Crystal  Symmetry  expt.  Theory  Remark  Result
Ba$_{3}$Pt$_{2}$Zn$_{4}$  C2/m  -  DFT (r2SCAN)  metallic, and in good metals electrons carry most of the heat  bulk over shear modulus 3.49; longitudinal sound speed 2.81 km/s; transverse sound speed 1.28 km/s; mean sound speed 1.44 km/s; Debye temperature 144 K; minimum lattice thermal conductivity 0.33 W/(m K)
Cs$_{2}$TlMoF$_{6}$  Fm-3m  -  r2SCAN+U  -  mean Bader basin volume (Cs) 36.4 Å³; mean Bader basin volume (Tl) 26.8 Å³; mean Bader basin volume (Mo) 12.5 Å³; mean Bader basin volume (F) 16.2 Å³
Fe6Al2C  P4/mmm  -  DFT (r2SCAN)  -  formation energy -0.08 eV/atom
Pu$_{2}$O$_{2}$Te  I4/mmm  -  DFT (r2SCAN)  -  sizes of spin moments (with spin-orbit coupling, Pu) 4.17 μB; net spin moment (with spin-orbit coupling) 9.68 μB per formula unit
TaPt$_{3}$Cu  C2/c  -  DFT (r2SCAN)  -  volume 15.0 Å³/atom
Cs$_{2}$WBrF$_{6}$  C2/m  -  r2SCAN+U  -  electrons per atom (filled shells, Cs 5p) 6.0; band centre from the valence band top (filled shells, Cs 5p) -6.97 eV; electrons per atom (filled shells, W 5d) 2.9; band centre from the valence band top (filled shells, W 5d) -5.92 eV; electrons per atom (filled shells, Br 4p) 5.8; band centre from the valence band top (filled shells, Br 4p) -0.35 eV
Li$_{2}$BaCu$_{2}$P$_{2}$  R-3m  -  DFT (r2SCAN)  -  interband ε2 (0.5 eV) 1.9; interband ε2 (0.75 eV) 0.14; interband ε2 (1 eV) 0.13; interband ε2 (1.25 eV) 2.7; interband ε2 (1.5 eV) 6.6; interband ε2 (2 eV) 7.4
Cd2Nb2O7  Fd-3m  -  DFT (r2SCAN)  -  electrons per atom (filled shells, Cd 4d) 10; band centre from the valence band top (filled shells, Cd 4d) -6.03 eV; electrons per atom (filled shells, Nb 4d) 2.5; band centre from the valence band top (filled shells, Nb 4d) -3.71 eV; electrons per atom (filled shells, O 2p) 5.0; band centre from the valence band top (filled shells, O 2p) -2.01 eV
Y(CO3)F  P-62m  -  r2SCAN with spin–orbit coupling  -  valence spin splitting 0.00 meV; conduction spin splitting 0.00 meV
Y$_{2}$ScSbO$_{7}$  Imma  -  DFT (r2SCAN)  -  mean electron effective mass 0.59 m_e
TlMnF$_{3}$  Pm-3m  -  r2SCAN+U  -  nearest neighbours (Mn–F) 2.12 Å; nearest neighbours (Tl–F) 3.00 Å
K2Mg(H2P2O7)2·2H2O  P-1  -  DFT (r2SCAN)  -  distance to the next valence band 0.00 eV
CoF$_{2}$  Pnma  CoF2 (P42/mnm): volume 11.69 Å³/atom (diffraction)  r2SCAN+U  -  volume 12.0 Å³/atom
LaRh2ZnSi  P4/nmm  -  DFT (r2SCAN)  -  unscreened plasma energy of free electrons 3.89 eV; least unscreened plasma energy over polarisations 3.76 eV; lowest plasmon 14.44 eV; sunlight absorbed by an opaque piece 43 %; daylight through a 10 nm film 23 %; width of hyperbolic range 0.00 eV
GeSi7  P-43m  -  r2SCAN shifted to the HSE06 gap  -  direct absorption at 589 nm 0.26 per μm; efficiency of an ideal solar cell 0.5 μm thick by direct absorption 6.1 %
LiCaBiF6  P-31c  -  DFT (r2SCAN)  -  electron mass (in the ab plane) 1.1 m_e; electron mass (along c) 1.1 m_e